Calculated properties

When Cs2Ge2BrCl5 (Cm, monoclinic) is calculated with r2SCANh+SOC, the calculated E_gap is 3.52 eV.
We ran DFT (PBEsol) on Pb2Mg2SeTe3 (P-4m2, tetragonal) and found that its electron effective mass is 0.63 m₀.
We ran WC on rock-salt SrO (Fm-3m) (-1.2% biaxial strain in the (110) plane) and found that its average volume per atom is 16.6 Å3/atom. In experiments on unstrained SrO (Fm-3m), the volume is 17.19 Å³/atom (298 K, diffraction).
When TiWPtAl5 (Pmm2) is calculated with DFT (PBEsol), the minimum optical phonon frequency ω_min at the Γ point (imaginary modes negative) is 90.96 cm⁻¹, the EPC constant λ is 0.575 and the electronic MFP λe (T = 300 K) is 3.800 nm.
When In2SeS5 (P1) is calculated with rVV10, the formation energy from the elements is -0.36 eV/atom.
When WB4 (P6_3/mmc, hexagonal) is calculated with sX-LDA, the calculated E_gap is 0.00 eV.
We ran DFT-LDA on Pb2SnPd6Ca3 (Immm, orthorhombic) (remark: doubtful: it includes the strain energy of another functional's geometry) and found that its formation energy from the elements is -0.64 eV/atom.
We ran DFT (PBEsol) on Sr2TeH2 (I4/mmm) and found that its average volume per atom is 21.7 Å3/atom.
We ran N12 on NbVP2 (Pmc2_1, orthorhombic) and found that its formation energy from the elements is -1.01 eV/atom.
We ran r2SCAN+rVV10 on Zr2MoS6 (C2/m) and found that its minimum optical phonon frequency ω_min at the Γ point (imaginary modes negative) is 61.77 cm⁻¹.
We ran hybrid DFT (HSE06) on Ga6SbAs5 (Cm, monoclinic) and found that its harmonic mean of the directional hole effective masses is 0.148 m₀ and its ΔE_mix vs. R-3m GaSb and R-3m GaAs is 11.30 meV atom⁻¹.
When RuCu (Amm2) is calculated with SevenNet-l3i5 (machine-learned potential), the minimum optical phonon frequency ω_min at the Γ point (imaginary modes negative) is 95.76 cm⁻¹.
We ran M06-SX on Sr2ZnNBi (P2_1/m, monoclinic) and found that its calculated E_gap is 0.75 eV.
We ran DFT (PBEsol) on Cu3Sn4 (C2/m) (+3.38% shear strain between [100] and [010]) and found that its electronic density of states near the Fermi level (within about 0.2 eV) is 0.352 states/eV per atom, its energy difference ΔE with respect to the unstrained lattice is 2.448 meV atom⁻¹ and its shear stress component is 1.126 GPa.
We ran DFT-LDA on Al5N4As (Imm2, orthorhombic) (remark: doubtful: it includes the strain energy of another functional's geometry) and found that its formation energy from the elements is -1.42 eV/atom.
We ran vdW-DF-cx on zinc-blende AlN and found that its average volume per atom is 10.6 Å3/atom. When AlN (P63mc) is measured, the volume is 10.43 Å³/atom (diffraction).